DFT results

Crystal & Space group & System & Method & Remark & Result & measured \\
\hline
CoPt2Cu2Al & Fmm2 & - & DFT-LDA & - & electronic density of states near the Fermi level (within about 0.2 eV) 0.855 states/eV per atom; spin polarization near E_F -28.41 %; maximum local spin moment 0.935 μ_B & - \\
orthorhombic Zn₄HgS₃Se₂ & Imm2, No. 44 & - & PET-OMat-S (machine-learned potential) & - & volume 22.8 A^3/atom & - \\
C18H8N4O2 & P21/c & - & HSE06+D3(BJ) & doubtful: the cell isn't fully relaxed & volume 9.9 A^3/atom & volume 10.16 Å³/atom (296 K, diffraction) \\
triclinic ZrCaSiGeO₇ & P1, No. 1 & -2.4% biaxial strain in the (001) plane, other dimensions held & r²SCAN & doubtful: two programs disagree under PBEsol & strain energy per atom 15.41 meV/atom & - \\
monoclinic AlNiPt₂Co₂ & C2/m, No. 12 & +1.5% uniaxial strain along [001] & GGA-PBEsol & - & longest Al–X distance (X = first-shell neighbor) 2.647 Å; mean lateral strain ε_lat -0.432 % & - \\
hexagonal Sn₃AuPd₅ & P6₃/mcm, No. 193 & - & DFT-LDA & - & electronic density of states near the Fermi level (within about 0.4 eV) 0.357 states/eV per atom & - \\
CH7P7O4 & Pc & +2% biaxial strain in the (100) plane & PET-OMat-S+D3(BJ) (machine-learned potential) & - & strain energy per atom 0.957 meV/atom; average in-plane normal stress (+ tensile, − compressive) 0.460 GPa & - \\
triclinic C₂₈F₁₄S₂ & P-1, No. 2 & - & r2SCAN+D3(BJ) & - & heat of formation -0.57 eV/atom & - \\
hexagonal Zn₃Pt₂Ce & P6/mmm, No. 191 & -2% biaxial strain in the (0001) plane & GGA-PBEsol & - & unit-cell parameter a 5.158 Å; unit cell dimension c 4.363 Å; crystallographic density D_x 12.00 g cm⁻³; average nearest-neighbour interatomic distance 2.666 Å; d_min(Zn–first shell) 2.579 Å; longest Zn–X distance (X = first-shell neighbor) 2.641 Å & - \\
tetragonal AlAuTe₂ & I-42d, No. 122 & - & r²SCAN & without LO-TO splitting & top zone-centre optical mode 312 cm-1 & - \\
CaRh3Ge2 & P6/mmm & - & PET-MAD-S 1.6 (machine-learned potential) & - & softest optical mode frequency at q = 0 (negative if unstable) 81.87 cm-1 & - \\
EuBr3 & Cmcm & - & rev-vdW-DF2 & - & crystallographic density D_x 5.564 g cm⁻³; average nearest-neighbour interatomic distance 2.961 Å; unit-cell parameter a 4.086 Å; unit-cell edge length b 12.59 Å; unit cell dimension c 9.092 Å; ⟨d_NN⟩ (Eu site, 8-fold coordination) 3.018 Å & density 5.4 g/cm³ (orthorhombic), a = 4.012 Å (Guinier powder X-ray diffraction, on the paper's own axes) \\
trigonal GaInAs₂ & P3m1, No. 156 & +1.6% biaxial strain in the (10-10) plane & r²SCAN & - & volume 26.2 A^3/atom & - \\
Sc5AsTe4 & Immm & - & MACE-MPA-0 (machine-learned potential) & - & softest optical mode frequency at q = 0 (negative if unstable) 29.82 cm-1 & - \\
Y2FeC2 & C2/m & spins alternating (100) planes & r²SCAN & - & calculated band gap 0.00 eV & - \\
rhombohedral AgPt₂Mg₄ & R-3m, No. 166 & - & r²SCAN & - & volume 17.9 A^3/atom & - \\
tetragonal ZnK₂H₄ & I4/mmm, No. 139 & - & LAK & - & heat of formation -0.24 eV/atom & - \\
trigonal Cu₅NiRh₄ & P3m1, No. 156 & +1% biaxial strain in the (0001) plane, other dimensions held & HISS & - & net spin moment 0.49 Bohr magnetons per atom & - \\
Ag2FeCuP2O8 & P-4 & -1.5% uniaxial strain along [001] & SevenNet-0 (machine-learned potential) & doubtful: it relaxed to a cell whose proportions differ from the given one's by over 8% & volume 14.4 A^3/atom & - \\
hexagonal Co₃Fe & P-6m2, No. 187 & - & rVV10 & - & net spin moment 1.76 Bohr magnetons per atom & - \\
tetragonal CoRu₄Hf₅ & P4/mmm, No. 123 & - & DFT-LDA & - & calculated band gap 0.00 eV & - \\
In3Ga3NP4As & P1 & -0.75% biaxial strain in the (010) plane & HSE & - & unit-cell parameter a 6.698 Å; unit-cell edge length b 6.795 Å; unit cell dimension c 7.473 Å; crystallographic density D_x 5.002 g cm⁻³; average nearest-neighbour interatomic distance 2.247 Å; d_min(Ga–first shell) 1.958 Å & - \\
orthorhombic GaMnAg₂Se₄ & Aem2, No. 39 & - & GGA-PBEsol & - & volume 24.1 A^3/atom & - \\
Mg3Zr4Al & P4/mmm & - & GGA-PBEsol & without LO-TO splitting & top zone-centre optical mode 274 cm-1 & - \\